Calculated properties

Calculations on TaMoS2Se2 in R3m with DFT (LDA) yield a density of states within about 0.2 eV of the Fermi level of 0.442 states/eV per atom.
With DFT-PBEsol, we obtain for InGa2NSb2 in Cm a density of states within about 0.2 eV of the Fermi level of 0.162 states/eV per atom.
With DFT (LDA), we obtain for BaPtIrSi2 in I-4m2 a density of states within about 0.2 eV of the Fermi level of 0.423 states/eV per atom.
With MN15-L, we obtain for W2Ta3Ni in P4/mmm (+6.75% shear strain between [001] and [100]) a density of states within about 0.2 eV of the Fermi level of 0.886 states/eV per atom.
Calculations on Ni3Zn in I4/mmm with optB86b-vdW (remark: doubtful: the average over energy may be far from the value at the Fermi level itself, and can even change the other way) yield a density of states within about 0.2 eV of the Fermi level of 1.235 states/eV per atom.
With MGGAC, we obtain for Sc2HfTiRu2Co2 in P4mm a density of states within about 0.2 eV of the Fermi level of 0.381 states/eV per atom, a spin polarisation near the Fermi level of 38.76 % and a largest spin moment on one atom of 1.308 μB.
Calculations on MoSi3C4 in Amm2 (at 6 GPa) with SCAN yield a density of states within about 0.2 eV of the Fermi level of 0.228 states/eV per atom.
Calculations on MgLa2NiIn in P4/mmm (applied [110]–[001] shear of +3%) with DFT-PBEsol yield a density of states within about 0.2 eV of the Fermi level of 0.833 states/eV per atom, an energy relative to the unstrained cell of 1.684 meV/atom and a shear stress of 0.662 GPa.
Calculations on Ti2ZrC in P6_3/mmc with DFT-HSE06 yield a density of states within about 0.2 eV of the Fermi level of 0.430 states/eV per atom.
With OFR2, we obtain for Heusler TaCo2Al a density of states within about 0.2 eV of the Fermi level of 0.227 states/eV per atom, a mean Fermi velocity of 4.381 10⁵ m/s, a spin polarisation near the Fermi level of 99.93 % and a largest spin moment on one atom of 1.048 μB. In the lab, it shows an ordered moment of 0.75 μB (for Co).
With vdW-DF-cx, we obtain for PtIn7 in Fm-3m a density of states within about 0.2 eV of the Fermi level of 0.505 states/eV per atom.
Calculations on La2CoPtC in P4/mmm (cell parameters taken from La2CoAuC) with r²SCAN+rVV10 yield a density of states within about 0.2 eV of the Fermi level of 0.496 states/eV per atom and a largest spin moment on one atom of 0.000 μB.
Calculations on GaAlNBi in Pmn2_1 with HSE06+D3(BJ) yield a density of states within about 0.2 eV of the Fermi level of 0.252 states/eV per atom.
With MS2, we obtain for PtLi7 in Fm-3m (remark: doubtful: the k-mesh, or the interpolation on it, may be too coarse) a density of states within about 0.2 eV of the Fermi level of 0.347 states/eV per atom.
With DFT-r2SCAN, we obtain for Ni3AuCu2Sn2 in Amm2 a density of states within about 0.2 eV of the Fermi level of 0.530 states/eV per atom.
Calculations on NiAgGa4 in P4/mmm (-2% uniaxial strain along [001]) with BEEF-vdW yield a density of states within about 0.2 eV of the Fermi level of 0.403 states/eV per atom and a uniaxial stress, positive in tension of -0.883 GPa.
Calculations on La2Pt4InPb3 in P-4m2 (cell parameters taken from La2Pt4InSn3) with DFT-PBEsol (remark: doubtful) yield a density of states within about 0.2 eV of the Fermi level of 0.535 states/eV per atom.
With r²SCAN+rVV10, we obtain for a sheet of OsReO6 (+3.2% biaxial strain in its plane) a density of states within about 0.2 eV of the Fermi level of 0.304 states/eV per atom, a spin polarisation near the Fermi level of 33.21 % and a largest spin moment on one atom of 0.692 μB.
With DFT-r2SCAN, we obtain for Mo3Au in Pm-3n a density of states within about 0.2 eV of the Fermi level of 0.722 states/eV per atom, a shear modulus (Hill average) of 69.80 GPa, a Young's modulus (Hill average) of 192.1 GPa, an elastic constant C11 of 467.0 GPa, an elastic constant C12 of 153.3 GPa and an elastic constant C44 of 37.74 GPa.
With DFT-HSE06, we obtain for YPd2Sn2 in P4/nmm a density of states within about 0.2 eV of the Fermi level of 0.400 states/eV per atom.
Calculations on MgHg2S3 in P-3m1 (cell parameters taken from MgHg2Se3) with LAK (remark: doubtful: the average over energy may be far from the value at the Fermi level itself, and can even change the other way) yield a density of states within about 0.2 eV of the Fermi level of 0.277 states/eV per atom.
Calculations on CuZr in R-3m with WC yield a density of states within about 0.2 eV of the Fermi level of 1.046 states/eV per atom and a mean Fermi velocity of 3.966 10⁵ m/s.
Calculations on InGaCuO4 in R3m with r²SCAN+D3(BJ) yield a density of states within about 0.2 eV of the Fermi level of 0.144 states/eV per atom, a spin polarisation near the Fermi level of -94.14 % and a largest spin moment on one atom of 0.694 μB.
Calculations on PdCu4In in F-43m with DFT-PBEsol yield a density of states within about 0.2 eV of the Fermi level of 0.328 states/eV per atom.